Simulation summary

S3Se4TeW4 (Cm), uniaxially strained by +0.8% along [010] by GFN1-xTB (tight binding) (remark: doubtful: it relaxed to a cell whose proportions differ from the given one's by over 8%) -> atomic volume 18 A^3/atom
CGe3 (C2/m) by PBE -> atomic volume 17 A^3/atom
MgO6Zn5 (P3m1), (10-10)-plane biaxial strain: +1.5% by PBEsol -> atomic volume 12 A^3/atom
Co2RuSi6 (P-3m1), (11-20)-plane biaxial strain: +1% by LDA -> atomic volume 13 A^3/atom
Cu2O2Sr (I41/amd) by rigid-ion Morse (force field) (remark: doubtful: it relaxed to a cell whose proportions differ from the given one's by over 8%) -> atomic volume 14 A^3/atom
Fe4Co3Ni (Pmm2), +1% biaxial strain in the (010) plane by EAM (force field) -> atomic volume 11 A^3/atom
C2Na2Pd (P-3m1), (0001)-plane biaxial strain: -1.2% by PBEsol -> atomic volume 18 A^3/atom
wurtzite AlN (P63mc) by optB88-vdW -> atomic volume 11 A^3/atom; vs experiment: volume 10.43 Å³/atom (diffraction)
Bi2LiNaO6 (R3) by PBEsol -> atomic volume 14 A^3/atom
BBe2F2O3Rb (R32), (0001)-plane biaxial strain: -3.6% by PBEsol -> atomic volume 12 A^3/atom; vs experiment: unstrained BBe2F2O3Rb (R32): volume 12.53 Å³/atom (293 K, diffraction)
Ge3Si (P-6m2), uniaxially strained by +3% along [0001] by Tersoff (force field) -> atomic volume 22 A^3/atom
Sb2Zn (Pa-3) by optB88-vdW -> atomic volume 26 A^3/atom
Co2PI (P-6m2), at 5 GPa by PBE -> atomic volume 15 A^3/atom
HgSTeZn (R3m), pressurized to 2 GPa by r2SCAN -> atomic volume 26 A^3/atom
AsGaInSb (I-4m2) by PBEsol -> atomic volume 28 A^3/atom
rutile SnO2 (P42/mnm) by PBE -> atomic volume 13 A^3/atom; vs experiment: volume 11.91 Å³/atom (diffraction)